First-principles data

With MACE-MPA-0 (machine-learned potential), we obtain for FeCu2Al4 (R-3m) a formation energy of -0.29 eV atom⁻¹.

With PET-OMat-S (machine-learned potential), we obtain for MgY2Ag (Fm-3m) a formation energy of -0.18 eV atom⁻¹.

Calculations on CoGe2 (Cmce) with HSE06 hybrid DFT yield a formation energy of 0.04 eV atom⁻¹.

Calculations on MgZn<sub>3</sub>S<sub>3</sub>Te (P3m1) with DFT-LDA (remark: doubtful: it includes the strain energy of another functional's geometry) yield a formation energy of -0.83 eV atom⁻¹.

Calculations on Hf<sub>2</sub>Al<sub>2</sub>C<sub>3</sub> (C2/m) with DFT (PBEsol) yield a formation energy of -0.42 eV atom⁻¹.

With HSE06 hybrid DFT, we obtain for Fe3Ir (P4/mmm) (remark: doubtful: it includes the strain energy of another functional's geometry) a formation energy of -0.27 eV atom⁻¹.

With DFT (PBEsol), we obtain for WTi<sub>2</sub>Al<sub>3</sub> (Amm2) a formation energy of -0.24 eV atom⁻¹.

Calculations on WCr<sub>2</sub>PtN (P4/mmm) with SCAN (remark: doubtful: it includes the strain energy of another functional's geometry) yield a formation energy of -0.47 eV atom⁻¹.

Calculations on Hf<sub>5</sub>Cd<sub>3</sub> (P4/mmm) with rSCAN (remark: doubtful: it includes the strain energy of another functional's geometry) yield a formation energy of -0.08 eV atom⁻¹.

Calculations on ScPt<sub>2</sub>Pb (Cmcm) with DFT-LDA (remark: doubtful: it includes the strain energy of another functional's geometry) yield a formation energy of -0.75 eV atom⁻¹.

With DFT (PBEsol), we obtain for RhCo<sub>2</sub>Ir<sub>2</sub>Al<sub>5</sub> (P4/mmm) a formation energy of -0.84 eV atom⁻¹.

With HSE06 hybrid DFT, we obtain for copper(I) hexafluoroantimonate (Fm-3m) (remark: doubtful: it includes the strain energy of another functional's geometry) a formation energy of -2.08 eV atom⁻¹.

Calculations on Cs3In3Sb2 (R-3m) with HSE06 hybrid DFT (remark: doubtful: it includes the strain energy of another functional's geometry) yield a formation energy of -0.13 eV atom⁻¹.

With r2SCAN meta-GGA, we obtain for Cd<sub>2</sub>SnSSe<sub>2</sub> (P-3m1) a formation energy of -0.57 eV atom⁻¹.

With rev-vdW-DF2, we obtain for Ti<sub>4</sub>S<sub>6</sub>SeTe (P3m1) a formation energy of -1.34 eV atom⁻¹.

Calculations on Sr2MgPb3 (Cm) with GAM (remark: doubtful: it includes the strain energy of another functional's geometry) yield a formation energy of -0.02 eV atom⁻¹.

With TM, we obtain for Nb<sub>2</sub>Co<sub>2</sub>GaAs (I-42d) (remark: doubtful: it includes the strain energy of another functional's geometry) a formation energy of -0.51 eV atom⁻¹.

Calculations on Pb<sub>4</sub>CdS<sub>4</sub>Se (R3m) with OFR2 (remark: doubtful: it includes the strain energy of another functional's geometry) yield a formation energy of -0.64 eV atom⁻¹.

Calculations on AgTmSe<sub>2</sub> (R-3m) with SevenNet-l3i5 (machine-learned potential) (remark: doubtful: it relaxed to a cell whose proportions differ from the given one's by over 8%) yield a formation energy of -1.16 eV atom⁻¹.

Calculations on Sc<sub>3</sub>PbO (Pm-3m) with DFT (PBEsol) yield a formation energy of -1.49 eV atom⁻¹.

Calculations on K<sub>4</sub>ThS<sub>4</sub> (C2/m) with SevenNet-l3i5+D3(BJ) (machine-learned potential) yield a formation energy of -1.62 eV atom⁻¹.

With RPA@PBEsol, we obtain for MnNi2Al4 (R-3m) (remark: doubtful: it includes the strain energy of another functional's geometry) a formation energy of -0.47 eV atom⁻¹.

With DFT-LDA, we obtain for MnFe<sub>3</sub>Al<sub>2</sub> (Cmmm) (remark: doubtful: it includes the strain energy of another functional's geometry) a formation energy of -0.31 eV atom⁻¹.

Calculations on Mg4Hf4Cu3AgIn4 (P-43m) with rMS-RPBEl (remark: doubtful: it includes the strain energy of another functional's geometry) yield a formation energy of -0.07 eV atom⁻¹.

With DFT (PBEsol), we obtain for Pb2AgCuS2F2 (P-4m2) a formation energy of -1.03 eV atom⁻¹.

With rSCAN, we obtain for MoRu<sub>5</sub>CoAl<sub>5</sub> (I-4m2) (remark: doubtful: it includes the strain energy of another functional's geometry) a formation energy of -0.62 eV atom⁻¹.

Calculations on NbSnPtS<sub>6</sub> (R3) with rVV10 yield a formation energy of -0.63 eV atom⁻¹.

Calculations on Cu<sub>6</sub>TiWSe<sub>8</sub> (F-43m) with DFT (PBEsol) yield a formation energy of -0.38 eV atom⁻¹.

Calculations on CaAg<sub>2</sub> (P6/mmm) with DFT (PBEsol) yield a formation energy of -0.24 eV atom⁻¹. As measured, CaAg2 (KHg2 type, Imma) has a formation enthalpy of -0.2498 eV/atom (solution calorimetry).

Calculations on Na<sub>2</sub>TlBr<sub>3</sub> (Immm) with mBEEF yield a formation energy of -1.54 eV atom⁻¹.

Calculations on Hf5Cr2N3 (R-3m) with r2SCAN meta-GGA yield a formation energy of -1.01 eV atom⁻¹.

Calculations on ZrHgS<sub>2</sub> (R-3m) with DFT (PBEsol) yield a formation energy of -1.16 eV atom⁻¹.